lithium copper aluminum selenide LiCuAl2Se4 [I-42m]
functional: PBEsol
m_e*: 0.18 m0

LaTi2InC [P4/mmm]
functional: WC
N(E) within ~0.2 eV of E_F: 0.926 states/eV per atom
spin polarization around the Fermi energy: 16.60 %
maximum local spin moment: 0.206 Bohr magnetons

LiCa2AsO [P4/mmm], on the lattice of LiCa2PO
functional: HSE06
calculated minimum vertical band gap: 0.949 eV

yttrium hafnium niobium germanide YHfNb2Ge2 [P4mm]
functional: BEEF-vdW
atomic volume: 20 A^3/atom

CaZnCdGaAl [C2]
functional: HSE06
N(E) within ~0.4 eV of E_F: 0.273 states/eV per atom
highest phonon frequency at q = 0 for the cell used in the calculation: 273.6 cm⁻¹

PbSi3CGe3 [Pmm2], +1.2% biaxial strain in the (100) plane
functional: r²SCAN
unit-cell parameter a: 3.870 Å
lattice parameter b: 7.718 Å
unit-cell edge length c: 5.550 Å
density: 5.223 g cm⁻³
average nearest-neighbour interatomic distance: 2.198 Å
smallest first-neighbour distance of carbon: 1.910 Å

GaAl3P2Bi2 [R3m], +1.5% biaxial strain in the (0001) plane
functional: r²SCAN
lowest optical phonon frequency at Γ (imaginary shown as negative): 32.11 cm⁻¹

β-As2Te3 [R-3m], -0.8% biaxial strain in the (0001) plane
functional: BEEF-vdW
atomic volume: 30 A^3/atom
observed: unstrained As2Te3 (C2/m): volume 28.45 Å³/atom (diffraction)

Si2CN4 [Aea2]
functional: QSGW
calculated bandgap: 7.6 eV

Cr-Tl compound Cr2Tl [I4/mmm]
functional: PBEsol
remark: without LO-TO splitting
highest-frequency Γ mode without LO–TO splitting: 334 cm⁻¹

GeS2 [P42/mnm]
functional: MACE-MPA-0 (machine-learned potential)
atomic volume: 21 A^3/atom
observed: GeS2 (I-42d): volume 22.88 Å³/atom (diffraction)

Ba-Sr-Na compound Ba2SrNa [P4mm]
functional: HISS
N(E) within ~0.2 eV of E_F: 1.065 states/eV per atom
Fermi-surface average of v_F: 2.332 10⁵ m/s

Mg-Nb-In compound Mg2NbIn [P4/mmm]
functional: PET-OMat-S (machine-learned potential)
remark: without LO-TO splitting
highest-frequency Γ mode without LO–TO splitting: 291 cm⁻¹

ZnSiSb2 [I-42d]
functional: PET-OMAD-S (machine-learned potential)
atomic volume: 27 A^3/atom

strontium magnesium zinc germanide SrMgZn2Ge2 [P-3m1], -2.4% biaxial strain in the (0001) plane, other dimensions held
functional: PET-MAD-S 1.6 (machine-learned potential)
lowest optical phonon frequency at Γ (imaginary shown as negative): 78.77 cm⁻¹

Li-Y-Au-Al compound LiYAuAl [F-43m]
functional: MS-B86bl
formation energy: -0.7 eV/atom

Ta-Ti-Mo compound Ta2TiMo9 [Immm]
functional: LDA (VWN)
remark: doubtful: it includes the strain energy of another functional's geometry
alloy formation enthalpy from the Fm-3m parent compounds TaMo3 and TiMo3: -3.106 meV per atom

Mn-Pt compound MnPt [Pmma]
functional: r2SCAN-L
remark: not the ground state
atomic volume: 15 A^3/atom
observed: MnPt (P4/mmm): volume 14.66 Å³/atom (diffraction)

Na2YBiTe2Se2 [P2/m]
functional: mTASK
orientationally averaged effective hole mass (harmonic average): 0.666 m0

cesium telluride Cs2Te [Pnma]
functional: PET-OMat-S+D3(BJ) (machine-learned potential)
atomic volume: 52 A^3/atom

hafnium titanium carbide HfTiC2 [Pmmn]
functional: rev-vdW-DF2
formation energy: -1.0 eV/atom

Hf-Ga-Bi compound Hf2GaBi3 [P-4m2]
functional: PET-OMat-S (machine-learned potential)
atomic volume: 25 A^3/atom

calcium lanthanum sulfide Ca2LaS3 [P-3m1]
functional: PBEsol
atomic volume: 23 A^3/atom

In2Sc2Zr [I4/mmm]
functional: PBEsol
lowest optical phonon frequency at Γ (imaginary shown as negative): 32.12 cm⁻¹